Simulation summary

Within WC, a (11$\bar{2}$0) surface slab of potassium bismuth sulfide KBiS$_{2}$ (~10 Å thick, outermost K replaced by Rb) is found to have an ionization potential (IP) of 3.99 eV. Within HSE06, a 2D slab of ordered MoSe$_{1.5}$S$_{0.5}$ (remark: doubtful) is found to have an ionization potential (IP) of 5.69 eV. Within PBE, the rhombohedral Sn$_{2}$CGe (11$\bar{2}$0) surface (R3m) (6.0-Å-thick slab) is found to have an ionization potential (IP) of 4.35 eV. Within WC, the (11-20) surface of In2CS (R3m) (5.8 Å film) is found to have an ionization potential (IP) of 4.70 eV. A sheet of Mo2WSeS5 was studied in PBEsol (remark: doubtful), where its ionization potential (IP) equals 5.62 eV. Within HSE06@PBE, a 2D slab of epsilon-InSe (2 ML) is found to have an ionization potential (IP) of 5.99 eV. Within PBE, the (10-10) surface of ZrSiC2 (P63mc) (14.2 Å film) is found to have an ionization potential (IP) of 3.20 eV. Within PBEsol, the trigonal SnSi$_{2}$Ge$_{3}$ (11$\bar{2}$0) surface (P3m1) (8.1 Å thick hydrogen-passivated film) is found to have an ionization potential (IP) of 4.54 eV. Within LDA, a 2D slab of monoclinic PbGeBr$_{2}$I$_{2}$ (P2/m) (2 ML) is found to have an ionization potential (IP) of 6.44 eV. Within SCAN, the B1 RbF (001) surface (8.6-Å-thick slab) is found to have an ionization potential (IP) of 6.09 eV. Within PBE0@PBE, the (001) surface of gamma-SnF2 (P41212) (6.1 Å film) is found to have an ionization potential (IP) of 6.74 eV. Within PBEsol+D3, a 2D slab of monoclinic As$_{2}$Se$_{3}$ (P2$_{1}$/c) (thickness 1 layer) is found to have an ionization potential (IP) of 5.32 eV. Within HSE06, the trigonal ordered Cd$_{0.5}$Hg$_{0.5}$Te (11$\bar{2}$0) surface (P3m1) (6.9-Å-thick slab) is found to have an ionization potential (IP) of 5.77 eV. A 2D slab of CdSbSe$_{3}$ was studied in SCAN, where its ionization potential (IP) equals 5.97 eV. A 2D slab of rhombohedral WSTe (R3m) (thickness 1 layer) was studied in r2SCAN+D3(BJ)-ATM (remark: doubtful), where its ionization potential (IP) equals 5.88 eV. A sheet of Mo4Se3STe4 was studied in PBEsol (remark: doubtful), where its ionization potential (IP) equals 5.68 eV. A (001) slab of clausthalite (PbSe) (15.3-Å-thick slab) was studied in PBEsol, where its ionization potential (IP) equals 4.41 eV. Within PBE, a neutral vacant sulfur site (site 1 of 3) in a sheet of Sn$_{2}$PtS$_{3}$Se$_{3}$ (27 atoms per supercell) (remark: doubtful) is found to have an ionization potential (IP) of 5.39 eV. The (11-20) surface of InGaAsSb (R3m) (6.5 Å film) was studied in PBEsol, where its ionization potential (IP) equals 4.80 eV. The (010) surface of CuBiTeSe (Pmc21) (8.7 Å film) was studied in PBE, where its ionization potential (IP) equals 4.65 eV. Silicon at the boron position in a sheet of BN (6.25% Si-doped) was studied in r2SCAN (remark: doubtful), where its ionization potential (IP) equals 4.73 eV. Within PBE0@PBE, the (11-20) surface of Li4PCl (R-3m) (8.4 Å film) is found to have an ionization potential (IP) of 4.85 eV. Within HSE06@PBE, the orthorhombic ordered Ga$_{0.6}$Al$_{0.4}$As (100) surface (Imm2) (8.1-Å-thick slab) is found to have an ionization potential (IP) of 5.51 eV. Within PBE+D3, the cinnabar CdTe (10$\bar{1}$0) surface (17.0-Å-thick slab) is found to have an ionization potential (IP) of 4.65 eV. In experiments on CdTe (F-43m), the ionisation energy is 5.8 eV. Within PBEsol, the monoclinic scandium gallium oxide ScGaO$_{3}$ (100) surface (C2/m) (6.3-Å-thick slab) is found to have an ionization potential (IP) of 6.69 eV. Within PBEsol, a (110) film of LiAlF4 (about 9 Å thick, with Br for the outermost F) is found to have an ionization potential (IP) of 7.35 eV. Within HSE06+D3(BJ), a 2D slab of ordered Bi$_{2}$Se$_{0.5}$Te$_{2.5}$ is found to have an ionization potential (IP) of 5.69 eV. Within HSE06@PBE, the tetragonal GeO$_{2}$ (100) surface (6.6-Å-thick slab) is found to have an ionization potential (IP) of 9.83 eV. A 2D slab of ordered GaSe$_{0.5}$S$_{0.5}$ was studied in PBE, where its ionization potential (IP) equals 5.51 eV. the rutile TiO$_{2}$ (110) surface (13.0-Å-thick slab) was studied in r2SCAN+rVV10, where its ionization potential (IP) equals 7.72 eV. When it is measured, the ionisation energy is 8 eV ((110) face). Within PBEsol+D3(BJ), the (100) surface of Cd2SeTe (Pmn21) (6.7 Å film) is found to have an ionization potential (IP) of 5.64 eV. The (11-20) surface of Ge3Si (P3m1) (9.9 Å film, hydrogen-capped) was studied in HSE06, where its ionization potential (IP) equals 4.92 eV.